Compound  Space group  System  Functional  Remark  Result  lab value
Al3PAs2  P3m1  -  PBE  -  C13 35.73 GPa; C33 144.5 GPa; C44 37.28 GPa; Poisson's ratio (Hill) 0.255; theoretical Vickers hardness (Hv, empirical model) 6.372 GPa; longitudinal wave speed cL in a polycrystal 6.327 km s⁻¹  -
Y3InN4  C2/m, No. 12  C2/m atomic arrangement with 46% mixed pairs  r2SCAN  -  relative energy vs. the C2/m ordering with 42% heteroatomic pairs 4.930 meV/atom  -
LaScTa2S8  Cm  -  PBE  doubtful  electron effective mass m* 0.63 m0  -
LuBi2O4Cl  P4/mmm, No. 123  -  PBE  -  cell parameter a 3.855 angstrom; lattice constant c 9.041 angstrom; D_calc 8.557 g/cm^3; mean nearest-neighbour distance 2.400 angstrom; distance from lutetium to the closest atom in its first coordination shell 2.346 angstrom; maximum first-shell Lu–neighbour separation r_max 2.346 angstrom  a = 3.823, c = 8.856 Å (diffraction)
Ti2MoAl  Fm-3m, No. 225  -  rev-vdW-DF2  -  N(E) within ~0.2 eV of EF 0.708 states/eV per atom; average Fermi velocity 3.142 10⁵ m/s  -
MgO  Fm-3m, No. 225  -0.8% uniaxial strain parallel to [111]  LDA  -  energy difference ΔE with respect to the unstrained lattice 0.741 meV/atom; uniaxial stress (+ tensile, − compressive) -2.898 GPa  -
CaSO4  F-43m  +0.5% uniaxial strain along [001]  GLLB-SC  -  calculated min. direct gap 10.95 eV  -
cubic BaTiO3  Pm-3m, No. 221  -  PBEsol  doubtful  reciprocal of the direction-averaged inverse hole effective mass 1.089 m0  -
ScIn2Ga3N6  P31m  -  LDA  -  calculated min. direct gap 1.478 eV  -
Mo3ReS8  Imm2  -  GFN1-xTB (tight binding)  doubtful: it relaxed to a cell whose proportions differ from the given one's by over 8%; without LO-TO splitting  top zone-centre optical mode 402 cm-1  -
BaCaTi2O6  Pmm2, No. 25  +4.5% uniaxial strain parallel to [010]  GW (G0W0 from PBE)  -  calculated min. direct gap 3.721 eV  -
Sn2SSe  -  sheet, +2.4% uniaxial strain along a shortest lattice vector, other dimensions held  SCAN  -  energy difference ΔE with respect to the unstrained lattice 3.551 meV/atom; uniaxial membrane stress (negative in compression) 1.009 N/m  -
SbGaN2  P3m1  -  PBEsol  doubtful: the gap is so narrow that the bands may be crossed or inverted  calculated min. direct gap 0.466 eV  -
PdCoOTe  R3m  -  r2SCAN  -  N(E) within ~0.2 eV of EF 0.461 states/eV per atom; average Fermi velocity 4.749 10⁵ m/s; near-EF spin polarization -37.04 %; maximum atom-resolved spin moment 2.374 μB  -
Hg4Zn4S7Se  P3m1  -3% uniaxial strain along [0001]  Stillinger-Weber (force field)  -  average volume per atom 22.6 A^3/atom  -
AlBNSb  P-6m2, No. 187  -  MS2  doubtful  N(E) within ~0.2 eV of EF 0.067 states/eV per atom  -
CuInSn  P3m1, No. 156  -  PBE  -  D_calc 7.443 g/cm^3; mean nearest-neighbour distance 2.726 angstrom; cell parameter a 3.494 angstrom; lattice constant c 6.269 angstrom; average nearest-neighbor distance at the 12-coordinate Cu site 3.112 angstrom  -
InMnO3  Pnma, No. 62  -  PET-OMat-S (machine-learned potential)  without LO-TO splitting  top zone-centre optical mode 578 cm-1  InMnO3 (hexagonal ferroelectric P6_3cm, P63cm): highest zone-centre phonon = 680 cm⁻¹ (10 K, polarised Raman spectroscopy)
cubic SrF2  Fm-3m  -  PBE  -  average volume per atom 16.7 A^3/atom  volume = 15.54 Å³/atom (diffraction)
In2GaP3  P3m1  -  PBEsol  -  Debye characteristic temperature from elastic data 326.1 K  -
rutile-type IrO2  -  -  r2SCAN  -  minimum optical phonon frequency ω_min at the Γ point (imaginary modes negative) 179.3 cm-1  -
rock-salt KBr  -  -  PBEsol  without LO-TO splitting  top zone-centre optical mode 115 cm-1  KBr (Fm-3m): highest zone-centre phonon = 115 cm⁻¹ (film, far-infrared transmission)
InGaAlAs3  Cm, No. 8  -  GFN1-xTB (tight binding)  -  GH 19.44 GPa; Hill Young's modulus EH 52.64 GPa; Poisson's ratio (Hill) 0.354; theoretical Vickers hardness (Hv, empirical model) 2.936 GPa; longitudinal wave speed cL in a polycrystal 4.093 km s⁻¹; speed of sound (shear waves, polycrystal) 1.947 km s⁻¹  -
Co3O4  Fd-3m, No. 227  at a pressure of 1.5 GPa  PET-OMat-S+D3(BJ) (machine-learned potential)  -  average volume per atom 9.4 A^3/atom  Co3O4 (Fd-3m) at ambient pressure: volume = 9.43 Å³/atom (296 K, diffraction)